First-principles data

| formula | symmetry | system | experiment | method | result |
|---|---|---|---|---|---|
| 4H-Ge | P63/mmc | - | a = 3.99, c = 13.107 Å (4-layer polytype, powder X-ray diffraction refinement); Ge (Fd-3m): density = 5.323 g/cm³ (at STP) | HSE06 | lattice constant a 4.012 Å; lattice constant c 13.16 Å; density 5.258 g/cm³; mean distance to the nearest neighbour 2.457 Å; shortest distance from Ge to its first shell of neighbours 2.456 Å; longest distance from Ge to its first shell of neighbours 2.478 Å |
| V<sub>2</sub>Al | Cmcm, orthorhombic | +3% (010) biaxial strain | - | r2SCAN | lattice constant a 4.378 Å; lattice constant b 9.034 Å; lattice constant c 4.286 Å; density 5.049 g/cm³; mean distance to the nearest neighbour 2.574 Å; shortest distance from V to its first shell of neighbours 2.555 Å |
| Co<sub>2</sub>AlSi<sub>2</sub> | P-3m1, trigonal | - | - | r2SCAN | lattice constant a 3.893 Å; lattice constant c 4.583 Å; density 5.548 g/cm³; mean distance to the nearest neighbour 2.270 Å; shortest distance from Si to its first shell of neighbours 2.246 Å; longest distance from Si to its first shell of neighbours 2.757 Å |
| CaLa<sub>2</sub>InS | P4/mmm, tetragonal | - | - | r2SCAN | lattice constant a 5.544 Å; lattice constant c 5.277 Å; density 4.758 g/cm³; mean distance to the nearest neighbour 2.930 Å; mean distance from S to its 6 nearest neighbours 2.728 Å |